DFT results

Compound	Symmetry	System	experimental value	Method	Remark	Result
WTe2	-	2D sheet, two layers, parallel, Te over Te	-	DFT-PBE	-	valence band maximum below the vacuum level 4.65 eV
defect chalcopyrite CdGa2S4	I-4, #82	-	electron mass = 0.19 m_e (single crystal, in the basal plane, 10 K, analysis of measured exciton spectra)	DFT-PBE	-	electron effective mass m* 0.22 m_e
K2La2BiSb	Pmm2, #25	2 + 2 superlattice	-	DFT-PBEsol	-	V/N 35.6 A^3/atom
Mg2ZnCdHg2Te6	Pmn2_1, #31	2 + 2 superlattice	-	DFT-r2SCAN	-	density 5.727 g/cm3; average distance from each atom to its closest neighbor 2.763 Å; cell parameter a 4.571 Å; unit-cell edge length b 9.194 Å; c lattice constant 19.23 Å; mean nearest-neighbour (NN) distance of cadmium for a coordination number of 4 2.834 Å
InS	-	2D sheet	-	HSE06@PBE	-	computed band gap E_g 2.67 eV
ScBiSe2Te	-	2D sheet, two layers, turned 180°, Te over a deeper Se	-	PBE+D3(BJ)	doubtful	valence band maximum below the vacuum level 3.91 eV
Ti2Te2P	-	2D sheet, two layers, turned 180°, Te over Te	-	r²SCAN+D3(BJ)	-	work function 5.01 eV
WSe2	-	2D sheet, two layers, turned 180°, Se over a hollow	-	rev-vdW-DF2	-	interlayer binding energy E_b of the two sheets 0.303 J m-2
NbCoPtAl	Pmmm	-	-	DFT (LDA)	doubtful: it includes the strain energy of another functional's geometry	heat of formation -0.41 eV/atom
antiperovskite Ti3InC	Pm-3m	-	-	DFT-PBEsol	-	mean density of states in a window of roughly ±0.4 eV centred on E_F 0.710 states/eV per atom
Pt2NiPdSi4	Pm	1 + 1 superlattice	-	DFT-PBEsol	doubtful: it includes the strain energy of another functional's geometry	heat of formation -0.65 eV/atom
LaScTa2O8	Cm, #8	-	-	DFT-PBEsol	doubtful	electron effective mass m* 1.53 m_e
TaMoN2	P-6m2, #187	-	-	DFT-r2SCAN	-	V/N 10.5 A^3/atom
smithsonite (ZnCO3)	-	-	-	rVV10	-	computed band gap E_g 3.62 eV
KLiTa2O6	R3, #146	-	-	r²SCAN+D3(BJ)-ATM	-	heat of formation -2.90 eV/atom
PbCl2	P4_2/mnm, #136	-	-	DFT-PBE	-	harmonic average of the effective mass of holes over crystal directions 1.349 m_e
AlGaNP	Pm, #6	1 + 1 superlattice	-	PET-MAD-S 1.6 (machine-learned potential)	-	Debye temperature from elastic constants 546.6 K
ZrSnS3Te	P2, #3	2 + 2 superlattice	-	PET-OMAD-S (machine-learned potential)	-	compression modulus 10 GPa
Ru2NiPtGeSi3	Pm, #6	1 + 1 superlattice	-	MACE-MPA-0 (machine-learned potential)	-	Debye temperature from elastic constants 406.9 K
ZrSnSe4	P2/m, #10	-	-	PBE+D3(BJ)	doubtful	mean density of states in a window of roughly ±0.4 eV centred on E_F 0.247 states/eV per atom
InSe	-	2D sheet, two layers, parallel, Se over a hollow	-	DFT-HSE06	-	computed E_g (direct) 1.814 eV
VCrS4	I-4, #82	1 + 1 superlattice	-	TPSS	-	magnetic moment per atom 0.50 μ_B/atom
TaWCN	P3m1, #156	4 + 4 superlattice	-	DFT (LDA)	-	mean density of states in a window of roughly ±0.4 eV centred on E_F 0.436 states/eV per atom
VMoSSeTe2	P3m1, #156	2 + 2 superlattice	-	DFT-PBE	-	mean density of states in a window of roughly ±0.4 eV centred on E_F 0.316 states/eV per atom; spin polarization near the Fermi level -26.50 %; maximum local spin moment 1.038 μ_B
PtO2	-	sheet, two layers, turned 180°, O over a deeper O	-	vdW-DF-C09	-	interlayer binding energy E_b of the two sheets 0.651 J m-2
TiMo2RuC2	Imm2, #44	-	-	revPBE	-	computed band gap E_g 0.00 eV
CdI2	-	sheet, two layers, parallel, I over Cd	-	DFT-PBE	-	computed band gap E_g 2.23 eV
Cd2AsBr	-	2D sheet, two layers, parallel, Cd over Br	-	SevenNet-l3i5+D3(BJ) (machine-learned potential)	-	interlayer binding energy E_b of the two sheets 0.236 J m-2
Zn4TeSSe2	P3m1	1 + 1 superlattice	-	DFT-r2SCAN	-	harmonic average of the effective mass of holes over crystal directions 0.314 m_e
CsSnClBr2	Pmmm, #47	-	-	DFT-PBEsol	-	density 4.182 g/cm3; average distance from each atom to its closest neighbor 3.048 Å; cell parameter a 4.258 Å; unit-cell edge length b 5.438 Å; c lattice constant 7.664 Å; mean nearest-neighbour (NN) distance of bromine for a coordination number of 2 2.985 Å
LiAl3	I4/mmm, #139	-	-	optB86b-vdW	-	mean density of states in a window of roughly ±0.4 eV centred on E_F 0.338 states/eV per atom
SnGeSe4	P-3m1	1 + 1 superlattice	-	DFT (LDA)	-	computed band gap E_g 0.00 eV